Calculated properties

As measured, HgS (F-43m) has a volume of 25.05 Å³/atom (diffraction). Within PBEsol, β-HgS (F-43m) (remark: doubtful) is found to have a volume of 25 Å³/atom.
V2Si3C3Sn2 (P3m1) was studied in rev-vdW-DF2, where its volume equals 15 Å³/atom.
Within MACE-MPA-0 (machine-learned potential), Ti2Si3C3Sn2 (R3m) is found to have a volume of 16 Å³/atom.
Within LDA, ordered Sr0.5Ca0.5ZrO3 (P4/mmm) is found to have a volume of 14 Å³/atom.
TiSSe (P3m1) was studied in LDA, where its volume equals 19 Å³/atom.
Cd5MgO6 (Cm) was studied in MACE-MPA-0 (machine-learned potential), where its volume equals 16 Å³/atom.
Experiment gives unstrained MgGeO3 (C2/c) a volume of 10.88 Å³/atom (293 K, diffraction). Within SevenNet-l3i5 (machine-learned potential), MgGeO3 (R32) (-1.2% biaxial strain in the (0001) plane) is found to have a volume of 10 Å³/atom.
Within r²SCAN, L12 Pd3Fe (Pm-3m) is found to have a volume of 14 Å³/atom.
Within MACE-MPA-0 (machine-learned potential), VTiZr2Si4 (Pmm2) is found to have a volume of 16 Å³/atom.
Within EAM (force field), AgW3 (Pm-3m) is found to have a volume of 18 Å³/atom.
Experiment gives AlNi (Pm-3m) a volume of 11.96 Å³/atom (diffraction). B2 AlNi (Pm-3m) was studied in PBE, where its volume equals 12 Å³/atom.
Within PBE+D3, PbSi4C5 (R3m) (+1.2% biaxial strain in the (0001) plane) is found to have a volume of 12 Å³/atom.